Computed values

delta-Sb2Te | r2SCAN+rVV10 | volume 32 Å³ per atom
rhombohedral YTaVFe3 [R3m] | GGA-PBEsol | volume 14 Å³ per atom
SmAsS [Pnma] | r2SCAN meta-GGA | volume 22 Å³ per atom [measured: volume 21.47 Å³/atom (diffraction)]
Cr5Ge [I4/mmm] | r2SCAN meta-GGA | volume 13 Å³ per atom
triclinic SnRu2Se4 [P1] | r2SCAN+rVV10 | volume 19 Å³ per atom
TlPr2MnTe5 [C2/m] | r2SCAN meta-GGA | volume 37 Å³ per atom
orthorhombic AuRuO2 [Imm2] | r2SCAN meta-GGA | volume 13 Å³ per atom
triclinic ordered Sn0.8Si0.2 [P-1] | r2SCAN meta-GGA | volume 32 Å³ per atom
orthorhombic BaCo2GeO6 [Cmcm] | r2SCAN+U | volume 13 Å³ per atom
orthorhombic Mn3Pd2 [Immm] | r2SCAN meta-GGA | volume 15 Å³ per atom
hexagonal CoS [P6_3mc] | r2SCAN meta-GGA | volume 18 Å³ per atom [measured: CoS (P63/mmc): volume 12.66 Å³/atom (diffraction)]
monoclinic ordered Ba2Te0.5S2.5 [C2/m] | r2SCAN+rVV10 | volume 32 Å³ per atom